Crystal & Symmetry & Case & measured & Theory & Remark & Result \\
\hline
Sn$_{2}$TaSSe$_{5}$ & P3m1 & - & - & LDA & doubtful: it includes the strain energy of another functional's geometry & formation energy -0.48 eV/atom \\
ZnCa$_{2}$Sb$_{2}$ & C2/m & +2% (010) biaxial strain & - & r2SCAN & - & energy relative to the unstrained cell 5.618 meV/atom; mean in-plane stress, positive in tension 1.631 GPa \\
β-acetonitrile (C$_{2}$H$_{3}$N) & Cmc2$_{1}$ & under an applied pressure of 2 GPa & C2H3N (Cmc21) at ambient pressure: volume 10.74 Å³/atom (206 K, diffraction) & r²SCAN+D4 & - & volume 8.5 Å³/atom \\
V5CoGe2 & P-4m2 & - & - & LDA & - & density of states within about 0.2 eV of the Fermi level 0.809 states/eV per atom \\
cinnabar (HgS) & P3221 & at 0.5 GPa & HgS (P3221) at ambient pressure: volume 23.55 Å³/atom (diffraction) & PET-OMAD-S+D3(BJ) (machine-learned potential) & - & volume 21.2 Å³/atom \\
AlB2-type NbB$_{2}$ & P6/mmm & [1-100], [11-20] shear strain component = +2.25% & - & r2SCAN & - & density of states within about 0.2 eV of the Fermi level 0.336 states/eV per atom; mean Fermi velocity 8.380 10⁵ m/s; energy relative to the unstrained cell 3.622 meV/atom; shear stress 5.611 GPa \\
TiW$_{6}$Ta & P4/mmm & - & - & PET-OMat-S (machine-learned potential) & - & elastic constant C44 83.44 GPa; Poisson's ratio (Hill average) 0.346; longitudinal speed of sound in a polycrystal 4.692 km/s; transverse speed of sound in a polycrystal 2.274 km/s; elastic Debye temperature 300.1 K \\
MgGeS$_{2}$ & P4/mmm & - & - & LDA & - & shear modulus (Hill average) 52.16 GPa; Young's modulus (Hill average) 128.0 GPa; elastic constant C11 145.3 GPa; elastic constant C12 67.66 GPa; elastic constant C13 21.58 GPa; elastic constant C33 189.4 GPa \\